Computed values

LiScN2I2 (P2_1/c, #14); GGA-PBE; computed band gap 0.00 eV
RuSi (P213), on the lattice of FeSi; HSEsol (remark: doubtful: the step to a band edge, which was taken from another method's bands, may not hold here); computed band gap 0.65 eV; vs experiment: unstrained RuSi (P213): band gap 0.26 eV (electrical transport)
Ta2TiCo9 (P-3m1, #164); vdW-DF-cx; computed band gap 0.00 eV
RhPt (R-3m, #166), -1.5% biaxial strain in the (10-10) plane; GGA-PBEsol; volume 14.1 Å³/atom
Cd2SeTe (P3m1, #156); PET-OMat-S (machine-learned potential); shear modulus (Hill average) 14.01 GPa; Young's modulus (Hill average) 37.50 GPa; elastic constant C11 58.31 GPa; elastic constant C12 31.42 GPa; elastic constant C13 25.77 GPa; elastic constant C33 65.26 GPa
B2 MgAu, +3% biaxial strain in the (111) plane, other dimensions held; GGA-PBE; density of states within about 0.2 eV of the Fermi level 0.298 states/eV per atom; mean Fermi velocity 13.17 10⁵ m/s; energy relative to the unstrained cell 17.87 meV/atom; mean in-plane stress, positive in tension 4.970 GPa
Li2TaNbO6 (R-3), -1.5% biaxial strain in the (0001) plane; GGA-PBE; energy relative to the unstrained cell 4.196 meV/atom; mean in-plane stress, positive in tension -3.837 GPa
Co5NiSi3 (Amm2, #38); GGA-PBEsol; density 7.416 g/cm³; mean distance to the nearest neighbour 2.248 Å; lattice constant a 3.369 Å; lattice constant b 10.11 Å; lattice constant c 5.757 Å; mean distance from the Co site to its first shell of neighbours 2.452 Å
PbSi3C3Sn (P3m1, #156), +3% uniaxial strain along [11-20]; rev-vdW-DF2; uniaxial stress, positive in tension 6.137 GPa
Ti2TaNi6Pt3 (Pmm2, #25); AM05; density of states within about 0.4 eV of the Fermi level 0.571 states/eV per atom
AlB5N6 (P3m1, #156); r2SCAN+D3(BJ)-ATM+SOC; computed band gap 0.00 eV
Fe4Co3Ni (I4/mmm, #139); PET-OMat-S (machine-learned potential); bulk modulus 168 GPa
AgSiF6 (P-1); LDA (remark: doubtful: it relaxed to a cell whose proportions differ from the given one's by over 8%); density of states within about 0.2 eV of the Fermi level 1.042 states/eV per atom
In2AlGaMg2O8 (Pm, #6), +3% uniaxial strain along [001]; GGA-PBE; mean electron effective mass 0.26 m_e
TaO2F (P4/mmm, #123); WC; computed band gap 1.53 eV; vs experiment: TaO2F (perovskite-type with empty A site, Pm-3m): band gap 4.1 eV (powder, diffuse reflectance)
TlGaTe2, nanosheet, +0.75% uniaxial strain in its plane, at right angles to a shortest lattice vector; GGA-PBEsol; mean distance to the nearest neighbour 2.695 Å; height between the outermost atoms 5.318 Å; shortest distance from Te to its first shell of neighbours 2.710 Å; longest distance from Te to its first shell of neighbours 2.854 Å; transverse strain in the plane -0.174 %
ThCr2Si2-type LaCo2P2 (I4/mmm), +1% biaxial strain in the (110) plane; GGA-PBEsol; strain normal to the (110) plane -0.810 %
Y2LuScO6 (R3), R3 order with 54% unlike pairs; GGA-PBE; energy relative to the R3 order with 100% unlike pairs 4.961 meV/atom
ScAl3N4 (Pm); GGA-PBE; volume 11.6 Å³/atom
KBiTiO4 (P4/nmm, #129); MACE-MPA-0 (machine-learned potential); formation energy -2.26 eV/atom
IrSi (Pm-3m, #221); PW91; formation energy -0.20 eV/atom; vs experiment: IrSi (Pnma): formation enthalpy -0.6612 eV/atom (powder, high-temperature mixing calorimetry)
HfNbO4 (Pc, #7), on the lattice of HfVO4; GGA-PBEsol; computed band gap 0.00 eV
Ba2TiSnO6 (P4/mmm, #123), +2% uniaxial strain along [001]; r²SCAN; volume 13.6 Å³/atom
Hf3ZrS6Se2 (Cm, #8), +2.4% biaxial strain in the (100) plane, other dimensions held; PBE+D3(BJ); energy relative to the unstrained cell 11.61 meV/atom; mean in-plane stress, positive in tension 3.484 GPa